Computed values

| compound | symmetry | system | experiment | functional | remark | result |
|---|---|---|---|---|---|---|
| CdI2-type zirconium diselenide | - | temperature: 900, bands: hse06, carriers: electrons, doping: 19 | - | strained cells' stresses (r²SCAN+rVV10) | - | longitudinal modulus, as AMSET was given it 66 GPa |
| BaGaAlO4 | C2 | - | - | a fit to the RPA's screening (on r²SCAN's bands) | - | inverse range of the screening 1.34 Å⁻¹ |
| Ti2TaC | C2/m, monoclinic | - | - | the Boltzmann equation for a metal (on r²SCAN's electron-phonon coupling, with PBEsol's spin-orbit correction) | - | mean free path of electrons at 300 K in r2SCAN, with any correction for spin-orbit coupling 3.4 nm; phonon-limited resistivity at 300 K 44.96 μΩ cm; resistivity at 300 K of a square wire 8 nm wide in r2SCAN, with any correction for spin-orbit coupling 31.3 μΩ cm; Drude lifetime of the electrons at 300 K in r2SCAN, with any correction for spin-orbit coupling 8.0 fs; ratio of the highest to the lowest resistivity by direction in r2SCAN, with any correction for spin-orbit coupling 4.12; phonon-limited resistivity at 300 K along the best direction in r2SCAN, with any correction for spin-orbit coupling 24.43 μΩ cm |
| SrSn3S4 | R-3m, rhombohedral | - | - | DFT (r2SCAN) | - | density 4.64 g/cm³; energy above competing phases 106 meV/atom; cohesive energy 3.80 eV/atom |
| Ga2S5 | C2/m, monoclinic | - | - | DFT (r2SCAN) | - | computed Kane energy of the transition across the least direct gap 0.00 eV |
| NiTiTeO6 | P-31c, trigonal | - | - | r²SCAN+U | - | net moment 0.00 μB/atom |
| K2HgGeSe4 | I-42m | - | - | HSEsol | - | computed least direct gap 2.50 eV; computed band gap with spin-orbit coupling 2.27 eV; density 5.13 g/cm³; energy above competing phases -7 meV/atom |
| ZrZn2In | P4/mmm, tetragonal | - | - | DFT (r2SCAN) | - | net moment 0.00 μB/atom |
| Y3GaC | Pm-3m, cubic | - | - | DFT (r2SCAN) | - | transmittance of daylight through a film 10 nm thick 27 %; plasmonic quality −ε1/ε2 at 633 nm 0.00; reflectance at 633 nm 45 %; contrast of the reflectance between polarisations at 633 nm 0 points; mean ε2 of the transitions between bands from 800 to 2500 nm 16.7; mean absorption of a small sphere in water from 700 to 1350 nm 4.08 μm² per μm³ |
| (103) Sc3TiPd4 surface | P4/mmm, tetragonal | - | - | DFT (r2SCAN) | - | surface energy 1.41 J/m2 |
| Ti2Nb3Mo4 | P-3m1 | - | - | r²SCAN, for the best-conducting or the mean polarisation | above a zero of ε1 at 3.46 eV that is too damped to count | energy of the lowest plasmon for the best-conducting or the mean polarisation 11.20 eV |
| ordered Sc0.25Al0.75N | Cm, monoclinic | - | - | DFT (r2SCAN) | - | shear modulus 90 GPa; Young's modulus 233 GPa |
| orthorhombic dicalcium silicide | - | - | formation enthalpy -0.5804 eV/atom (powder, 298 K, Knudsen effusion mass spectrometry and microbalance) | vdW-DF-cx | - | energy of formation -0.52 eV/atom |
| Ca3GeO5 | P63mc | - | - | DFT (r2SCAN) | - | energy of formation -2.87 eV/atom |
| Sc2Pd3Ga | P-3m1, trigonal | - | - | DFT (r2SCAN) | - | spin polarisation of the current, negative for the minority spin 0.00 %; lowest plasma frequency of any direction 4.12 eV; highest plasma frequency of any direction 4.55 eV; resistivity times mean free path 13.2 10⁻¹⁶ Ω m²; resistivity times mean free path, along the best axis 11.9 10⁻¹⁶ Ω m²; resistivity times mean free path, along the worst axis 13.9 10⁻¹⁶ Ω m² |
| Pd2InSe3 | P-3m1, trigonal | - | - | phonons alone in r²SCAN, at 300 K | - | mean free path of electrons at 300 K in r2SCAN 5.3 nm |